CuNiZn2 (space group P4/mmm) by r2SCAN+rVV10 => cell volume per atom 12 Å³/atom
CuAuI$_2$ (space group P$\bar{4}$m2, #115) by rSCAN => cell volume per atom 30 Å³/atom
LiC2N2Br (space group C2/m) by r²SCAN => cell volume per atom 16 Å³/atom
Hf4Zr2TiCrN4 (space group Imm2) by PET-OMat-S (machine-learned potential) => cell volume per atom 15 Å³/atom
Ti3SnO8 (space group C222) by r²SCAN => cell volume per atom 12 Å³/atom
AlSb3Nb4O16 (space group P1) by PBEsol (remark: doubtful: the cell isn't fully relaxed) => cell volume per atom 13 Å³/atom
InP by LDA => cell volume per atom 25 Å³/atom [experiment: volume 25.27 Å³/atom (diffraction)]
GaAl$_3$N$_3$P (space group Amm2, #38), pressurized to 5 GPa by r²SCAN => cell volume per atom 12 Å³/atom